With TPSS, we obtain for HfTi3Si4 [Pm] (+3% equibiaxial strain in (001), other strain components zero) a density of states within about 0.2 eV of the Fermi energy of 0.318 states/eV per atom.
With r²SCAN, we obtain for LiNiGaCl6 [P-31c] (remark: not the ground state) a me* of 1.60 mₑ.
Calculations on MgMn [Pm-3m] with WC (remark: not the ground state) yield a net magnetization of 1.5 μB/atom.
Calculations on AlTaTe4 [P-6m2] with GGA-PBEsol (remark: doubtful: it includes the strain energy of another functional's geometry) yield a formation energy from the elements of -0.2 eV atom⁻¹.
With LDA, we obtain for Sr2ZrRuO6 [P4/mmm] (remark: doubtful) a mean atomic volume of 13 Å3/atom.
Calculations on MgZnO2 [P3m1] (+2% isotropic strain within the (0001) plane) with GLLB-SC (remark: doubtful) yield a reciprocal of the direction-averaged inverse hole effective mass of 0.852 mₑ.
Calculations on Hf3P2S3 [P-62m] (uniaxial strain ∥ [11-20]: +1.2%) with GGA-PBEsol yield an a of 7.018 Å, a unit-cell edge length c of 3.492 Å, a mass per unit volume of 7.668 g/cm3, an average nearest-neighbor distance of 2.537 Å, a minimum first-shell coordination distance d_min of P of 2.763 Å and a maximum distance from P to its first-shell neighbors of 2.785 Å.
With GGA-PBEsol, we obtain for In2Ga2AlN5 [Imm2] (-1% isotropic strain within the (001) plane) an a of 3.250 Å, a length of lattice vector b of 16.29 Å, a unit-cell edge length c of 4.743 Å, a mass per unit volume of 6.164 g/cm3, an average nearest-neighbor distance of 1.962 Å and a minimum first-shell coordination distance d_min of Al of 1.888 Å.
With LDA, we obtain for Zr2S3Se [P3m1] a mean atomic volume of 22 Å3/atom.
Calculations on Mo2Se3Te [Imm2] (+3% equibiaxial strain in (010), other strain components zero) with LDA yield a computed energy gap of 0.3 eV. As measured, Mo2Se3Te (alloy, P63/mmc) has an optical gap of 1.42 eV (1 layer, photoluminescence peak).
Calculations on ε-Fe2N-type tungsten semicarbide (+3% isotropic strain within the (0001) plane) with r²SCAN yield an out-of-plane strain normal to (0001) of -2.853 %.
With GGA-PBE, we obtain for AlTaO4 [Cmc21] (+1.5% uniaxial strain along [001]) a maximum distance from O to its first-shell neighbors of 2.010 Å and an average lateral strain of -0.326 %.
With MACE-MPA-0 (machine-learned potential), we obtain for NaBiO2 [P21/m] a formation energy from the elements of -1.4 eV atom⁻¹.
With EAM (force field), we obtain for NiAl4 [I4/mmm] a mean atomic volume of 16 Å3/atom.
With LDA, we obtain for WMoS2Se2 [P-6m2] (+2.4% isotropic strain within the (0001) plane) a computed energy gap of 0.1 eV. Experiment gives WMoS2Se2 (alloy, P63/mmc) an optical gap of 1.74 eV (nanostructure, UV-Vis absorbance).
With PET-OMat-S (machine-learned potential), we obtain for InAlSb2 [R3m] (sheared by +2.25% between the [11-20] and [0001] axes) an E_strain of 1.043 meV/atom and a shear stress of 0.438 GPa.
With r²SCAN, we obtain for a 2D sheet of lead monoxide (uniaxial strain of +1.5% in the sheet plane, transverse to the shortest primitive vector) a computed energy gap of 2.9 eV.
With GGA-PBEsol, we obtain for Ga4Al3As6Sb [I-4m2] a formation energy from the elements of -0.3 eV atom⁻¹.
Calculations on potassium tetrabromoplatinate [P4/mmm] with r²SCAN (remark: without LO-TO splitting) yield a highest optical phonon frequency at Γ of 226 cm^-1. In the lab, it shows a highest zone-centre phonon of 232 cm⁻¹ (powder, far-infrared transmission).
With GGA-PBEsol, we obtain for B2 MnRh a density of states within about 0.2 eV of the Fermi energy of 0.768 states/eV per atom, a ⟨vF⟩ of 4.129 10⁵ m/s, a spin polarization near the Fermi level of 77.25 % and a maximum site-projected spin moment of 3.377 μ_B. Experimentally, MnRh (tetragonal CuAu (L1_0) type, P4/mmm) has an ordered moment of 2.3 μB (for Mn, 77 K, neutron diffraction).
With GGA-PBE, we obtain for MnFeGe2 [P21] ([100] axis strained by +1.6%, remaining dimensions unchanged) a net magnetization of 0.8 μB/atom.
Calculations on Pb2HfSnO6 [I4mm] with GGA-PBE (remark: doubtful: it includes the strain energy of another functional's geometry) yield a ΔE vs. Pmm2 order of -11.29 meV/atom.
Calculations on NbFeCoSi [F-43m] (+1.5% uniaxial strain along [110]) with GGA-PBEsol yield a mass per unit volume of 7.984 g/cm3, an average nearest-neighbor distance of 2.498 Å, a minimum first-shell coordination distance d_min of Fe of 2.499 Å, a maximum distance from Fe to its first-shell neighbors of 2.533 Å and an average lateral strain of -0.498 %.
Calculations on β-Si3N4 [P63/m] (+2% biaxial strain in the (0001) plane, other dimensions held) with GGA-PBEsol (remark: doubtful) yield an E_strain of 14.85 meV/atom.
With GGA-PBE, we obtain for bcc niobium metal a bulk modulus B of 168 GPa. As measured, it has a bulk modulus of 170 GPa (bcc).
Calculations on SbI3 [P-31m] with GGA-PBE yield a computed energy gap of 1.7 eV. In experiments on SbI3 (R-3), the band gap is 2.1 eV (single crystal, 295 K, optical absorption).
Calculations on PbMgS2 [R-3m] with GGA-PBE yield a me* of 0.31 mₑ.
Calculations on Ga3N2As [P3m1] with GGA-PBE yield a density of states within about 0.2 eV of the Fermi energy of 0.128 states/eV per atom, an unscreened plasma energy averaged over polarisation directions of 2.697 eV, an intraband plasma frequency ωp (E ∥ ab) of 3.062 eV, a free-carrier plasma energy in the c direction of 1.754 eV, a direction-averaged ρλ of 44.87 10⁻¹⁶ Ω m² and a resistivity–mean free path product in the basal plane of 35.86 10⁻¹⁶ Ω m².
With GFN1-xTB (tight binding), we obtain for AlB3N2As2 [P3m1] a mean atomic volume of 11 Å3/atom.
Calculations on a 2D sheet of GeSb2Se2Te2 with PBE0@PBE yield a computed energy gap of 0.8 eV.
With GGA-PBE, we obtain for Hg2SSe [P3m1] (remark: doubtful) an arithmetic mean of the Voigt and Reuss shear moduli of 13.77 GPa, a Young's modulus (Voigt–Reuss–Hill average) of 37.51 GPa, an elastic stiffness coefficient c11 of 64.55 GPa, an elastic stiffness coefficient c12 of 39.92 GPa, an elastic stiffness coefficient c13 of 30.89 GPa and an elastic stiffness coefficient c33 of 76.90 GPa.
Calculations on MgScLuO4 [I4mm] with GGA-PBEsol yield a mean atomic volume of 11 Å3/atom.